Simulation summary

formula  symmetry  case  theory  remark  result  experimental value
WTiMo2S8  Imm2  +0.8% uniaxial strain along [001]  r²SCAN+D3(BJ)  -  density of states within about 0.4 eV of the Fermi level 0.252 states/eV per atom; energy relative to the unstrained cell 0.659 meV/atom; uniaxial stress, positive in tension 1.615 GPa  -
Mn$_3$P  I$\bar{4}$  -  PBEsol  -  density of states within about 0.4 eV of the Fermi level 1.166 states/eV per atom; spin polarisation near the Fermi level -1.55 %; largest spin moment on one atom 0.791 μB  -
CdPd$_5$Zn$_2$  I4/mmm  -  LDA  -  density of states within about 0.4 eV of the Fermi level 0.356 states/eV per atom  -
Pd$_6$PbSb  Cm  -  r2SCAN  -  density of states within about 0.4 eV of the Fermi level 0.427 states/eV per atom; energy relative to the P4/mmm order -0.416 meV/atom  -
HfTi2PtSe8  P2/m  +3.6% shear strain between [100] and [010]  rev-vdW-DF2  -  density of states within about 0.4 eV of the Fermi level 0.364 states/eV per atom; energy relative to the unstrained cell 3.274 meV/atom; shear stress 1.282 GPa  -
TiVRh  P2/c  at 20 GPa  optB88-vdW  -  density of states within about 0.4 eV of the Fermi level 0.948 states/eV per atom  -
Sn$_2$CdS$_3$  I4/mmm  I4/mmm order  rVV10  -  density of states within about 0.4 eV of the Fermi level 0.082 states/eV per atom  -
ordered In$_{0.625}$Ga$_{0.375}$As  C2/m  -  optB86b-vdW  doubtful  density of states within about 0.4 eV of the Fermi level 0.503 states/eV per atom  -
FeCoMn  Pnma  +2% uniaxial strain along [010]  r2SCAN  -  density of states within about 0.4 eV of the Fermi level 1.217 states/eV per atom; energy relative to the unstrained cell 6.802 meV/atom; uniaxial stress, positive in tension 10.46 GPa  -
Sc$_3$RuCoAl$_3$Ga  Pm  Pm order with 33% unlike pairs  r2SCAN  -  density of states within about 0.4 eV of the Fermi level 0.533 states/eV per atom  -
Nb$_2$VN$_3$  Cm  +2.4% uniaxial strain along [100]  optB86b-vdW  -  density of states within about 0.4 eV of the Fermi level 0.296 states/eV per atom  -
pyrite-type manganese ditelluride  Pa$\bar{3}$  -  SCAN+rVV10  -  density of states within about 0.4 eV of the Fermi level 0.421 states/eV per atom; largest spin moment on one atom 4.382 μB; energy relative to the R-3m structure 73.49 meV/atom  ordered moment = 4.28 μB (for Mn, 4 K, neutron diffraction)